Compound; Symmetry; Case; Method; Remark; Result; measured
(201) monoclinic Ca7N6Sr2 surface; #8; -; r²SCAN; may be polar; specific surface energy 0.83 J m⁻²; -
(310) cubic perovskite O3PbTi surface; -; -; r²SCAN; -; specific surface energy 0.91 J m⁻²; -
tetragonal Nd7O8Te2; #107; -; r2SCAN+D4; 4f levels left out; calculated E_gap 0.00 eV; -
hexagonal S5TeW3; #189; start: r²SCAN; GW (G₀W₀@r2SCAN); -; calculated E_gap 1.23 eV; -
LiSiO(OH)3; Pc; -; r2SCAN+D4; -; volume 8.6 Å³/atom; -
(101) orthorhombic O5STi surface; #62; -; r²SCAN; -; specific surface energy 0.42 J m⁻²; -
(100) orthorhombic O5TaV surface; #62; slab: large; the study of adsorption in HSE06 (starting from r2SCAN+rVV10's structures); -; E_ads(H) from HSE06 -0.49 eV; -
monoclinic FLa8NO8S2; #10; -; r²SCAN; -; E_f -3.40 eV per atom; -
(103) tetragonal Co3Pd2Ru surface; #123; -; r²SCAN; -; r2SCAN-calculated energy of nondissociative adsorption of H2O -0.61 eV; -
Tc3C2; P-6m2; -; r²SCAN; -; "elastic shear modulus 232 GPa; elastic modulus (E) 577 GPa"; -
hexagonal B2CaO4; #173; silver interstitial; the study of a defect (r2SCAN, against HSE06's band edges); -; "defect formation energy for a midgap Fermi level, minimized over the allowed atomic chemical potentials 5.13 eV; interstitial incorporation energy of silver from its elemental phase, with the Fermi level at the centre of the band gap 5.13 eV"; -
triclinic S3Ta; #2; -; r2SCAN+rVV10; -; calculated minimum vertical gap between the valence and conduction bands 0.60 eV; S3Ta (orthorhombic, C2221): band gap 0.11 eV (charge-density-wave (Peierls) gap 2Δ, below the Peierls transition, magnetic susceptibility vs temperature)
(01-12) rhombohedral Cl9Cs3Lu2 surface; #167; -; r²SCAN; -; CO adsorption energy with the functional used in this calculation -0.13 eV; -
rhombohedral CsO6Te2; #166; -; HSE06; -; "calculated minimum vertical gap between the valence and conduction bands 1.54 eV; calculated E_gap with SO coupling 1.52 eV"; band gap 1.36 eV (powder, diffuse reflectance)
LiBC; P63/mmc; (0001) surface; r2SCAN+rVV10; -; specific surface energy 1.42 J m⁻²; -
orthorhombic AlPt2; #62; -; r²SCAN; -; "elastic shear modulus 65 GPa; elastic modulus (E) 177 GPa"; -